formula & symmetry & system & method & remark & result & measured \\
\hline
rosiaite (lead metaantimonate) & - & 12 GPa & HSE & - & theoretical band gap Eg 2.88 eV & PbSb2O6 (P-31m) at ambient pressure: band gap = 3.54 eV (powder, UV-vis diffuse reflectance) \\
rock-salt lithium chloride & Fm3̄m, no. 225 & - & GGA-PBEsol & - & bulk elastic modulus 35 GPa & bulk modulus = 31.5 GPa (NaCl type, mean cation polyhedral modulus, equals crystal's by symmetry) \\
SrAlSiH & P3m1, no. 156 & - & LDA & - & volume per atom 17.9 Å^3/atom & - \\
ZrWC & P3m1, no. 156 & - & r²SCAN & - & lowest q = 0 optical phonon frequency ν_opt (minus sign if imaginary) 134.0 cm-1 & - \\
SrGaSiH & P3m1, no. 156 & - & LDA & - & volume per atom 17.4 Å^3/atom & volume = 19.00 Å³/atom (diffraction) \\
rock-salt NbC & Fm-3m & - & LDA & - & N(E) within ~0.4 eV of EF 0.362 states/eV per atom; direction-averaged ωp 7.559 eV; directionally averaged resistivity–mean free path product 7.069 10⁻¹⁶ Ω m² & - \\
hexagonal cadmium sulphide & - & - & PET-OMAD-S (machine-learned potential) & without LO-TO splitting & highest-frequency Γ mode without LO–TO splitting 294 cm-1 & CdS (F-43m): highest zone-centre phonon = 246 cm⁻¹ (film, 4.1 nm, 100 K, in situ resonant Raman) \\
InGaNAs & P3m1 & - & r2SCAN+rVV10 & - & N(E) within ~0.2 eV of EF 0.223 states/eV per atom & - \\
PtCuAl2 & P-6m2 & - & GGA-PBEsol & - & bulk elastic modulus 147 GPa & - \\
Ti₂CAl MAX phase & P6₃/mmc, no. 194 & - & GGA-PBEsol & - & ρph(300 K) in the ab plane 8.431 μΩ-cm; phonon-limited resistivity along the c axis at 300 K 33.61 μΩ-cm; EPC constant λ 0.153; electron mean free path at 300 K 15.84 nm & resistivity = 22.6 μΩ cm (298 K, electrical conductivity), resistivity = 23 μΩ cm (300 K) \\
defect chalcopyrite HgAl₂Se₄ & I4̄, no. 82 & - & GGA-PBEsol & - & ΔEf -0.67 eV per atom & - \\
rutile stannic oxide & P4₂/mnm, no. 136 & (001)-plane biaxial strain: -1.6% & LDA & - & effective mass of electrons 0.19 m_e & unstrained SnO2 (P42/mnm): electron mass = 0.3 m_e (density-of-states) \\